Ba4Bi2O in I4mm, no. 107 by hybrid DFT (HSE06) => calculated E_g^dir 1.11 eV, calculated band-gap energy (incl. SOC) 0.53 eV
BS in R3m, no. 160 by hybrid DFT (HSE06) => calculated E_g^dir 4.24 eV
AlF3 in Pm-3m, no. 221 by DFT (r2SCAN) => calculated E_g^dir 9.52 eV; vs observed: AlF3 (R-3c): band gap 11.0 eV (approximate value)
anti-bixbyite Ca3N2 by hybrid DFT (HSE06) => calculated E_g^dir 2.09 eV; vs observed: band gap 1.55 eV (α, anti-bixbyite)
MgO4Os in Cmmm, no. 65 by hybrid DFT (HSE06) => calculated E_g^dir 1.71 eV, calculated band-gap energy (incl. SOC) 1.81 eV
Ag2H3C6O4SCl in P2_1/c, no. 14 by hybrid DFT (HSE06) => calculated E_g^dir 3.11 eV, calculated band-gap energy (incl. SOC) 3.10 eV
brownmillerite Sr2In2O5 in Ima2 by hybrid DFT (HSE06) => calculated E_g^dir 2.32 eV, calculated band-gap energy (incl. SOC) 2.32 eV
GeIn2Se6Si in P31m, no. 157 by hybrid DFT (HSE06) => calculated E_g^dir 1.94 eV
BiGa20La11O48 in F222, no. 22 by hybrid DFT (HSE06) => calculated E_g^dir 4.34 eV, calculated band-gap energy (incl. SOC) 4.21 eV, density ρ 6.41 g/cm^3, energy relative to competing phases 3 meV/atom
HoO4Ta in P2/c, no. 13 by hybrid DFT (HSE06) (remark: 4f levels left out) => calculated E_g^dir 6.17 eV, calculated band-gap energy (incl. SOC) 5.70 eV
B3Ca4LiN6 in Im-3m, no. 229 by hybrid DFT (HSE06) => calculated E_g^dir 4.19 eV
BCu2GaSe4 in I-4, no. 82 by HSEsol => calculated E_g^dir 2.20 eV, calculated band-gap energy (incl. SOC) 2.13 eV, density ρ 5.76 g/cm^3, energy relative to competing phases 10 meV/atom
MgO6Sb2 in P4_2/mnm, no. 136 by hybrid DFT (HSE06) => calculated E_g^dir 3.30 eV, density ρ 6.02 g/cm^3, energy relative to competing phases -141 meV/atom; vs observed: optical gap 4.05 eV (the middle of three measurements from 3.86 to 4.3 eV, at an unstated temperature), density 5.7 g/cm³ (bystromite, natural mineral)
Ca3FeO6Rh in R-3c, no. 167 by hybrid DFT (HSE06) => calculated E_g^dir 2.81 eV, calculated band-gap energy (incl. SOC) 2.79 eV
RhSiTe in Pbca, no. 61 by hybrid DFT (HSE06) => calculated E_g^dir 0.89 eV, calculated band-gap energy (incl. SOC) 0.64 eV
N4Ra3W in Pbca, no. 61 by hybrid DFT (HSE06) => calculated E_g^dir 2.60 eV
NaPr2NbO6 in P21/c by hybrid DFT (HSE06) (remark: 4f levels left out) => calculated E_g^dir 5.28 eV, calculated band-gap energy (incl. SOC) 5.10 eV
delafossite LaCuO2 in R-3m by hybrid DFT (HSE06) => calculated E_g^dir 3.97 eV, calculated band-gap energy (incl. SOC) 3.89 eV, density ρ 5.39 g/cm^3, energy relative to competing phases -38 meV/atom
FHfN in P2_1/c, no. 14 by hybrid DFT (HSE06) => calculated E_g^dir 4.16 eV, calculated band-gap energy (incl. SOC) 3.68 eV, density ρ 9.36 g/cm^3, energy relative to competing phases -50 meV/atom
Fe3O8Sr2Y in P4/mmm, no. 123 by DFT (r2SCAN) => calculated E_g^dir 0.83 eV, calculated band-gap energy (incl. SOC) 0.74 eV
Al20BiGd11O48 in F222, no. 22 by hybrid DFT (HSE06) => calculated E_g^dir 5.21 eV, calculated band-gap energy (incl. SOC) 4.95 eV
Ga2HgTe2 in R-3m, no. 166 by hybrid DFT (HSE06) => calculated E_g^dir 1.15 eV
FeNiO12V4 in C2, no. 5 by DFT (r2SCAN) => calculated E_g^dir 0.17 eV
MgZnTe2 in P-4m2 by hybrid DFT (HSE06) => calculated E_g^dir 2.55 eV
AsGeSe in Pnna, no. 52 by hybrid DFT (HSE06) => calculated E_g^dir 2.38 eV
NaAlSe2 in I4/mcm by hybrid DFT (HSE06) => calculated E_g^dir 3.50 eV, calculated band-gap energy (incl. SOC) 3.21 eV
Br4ClNb in P-1, no. 2 by hybrid DFT (HSE06) => calculated E_g^dir 2.59 eV, calculated band-gap energy (incl. SOC) 2.46 eV
Ba2S8Zr3 in C2/m, no. 12 by hybrid DFT (HSE06) => calculated E_g^dir 2.52 eV, calculated band-gap energy (incl. SOC) 2.38 eV
CaGe2MgO6 in C2/c, no. 15 by hybrid DFT (HSE06) => calculated E_g^dir 5.29 eV
BaN2O2Si2 in Pbcn, no. 60 by hybrid DFT (HSE06) => calculated E_g^dir 4.46 eV, calculated band-gap energy (incl. SOC) 4.47 eV; vs observed: BaN2O2Si2 (phase not stated): band gap 6.6 eV
Ag2O3Ti in C2/c, no. 15 by hybrid DFT (HSE06) => calculated E_g^dir 2.70 eV, calculated band-gap energy (incl. SOC) 2.62 eV
MgO3Pb in R-3, no. 148 by hybrid DFT (HSE06) => calculated E_g^dir 2.62 eV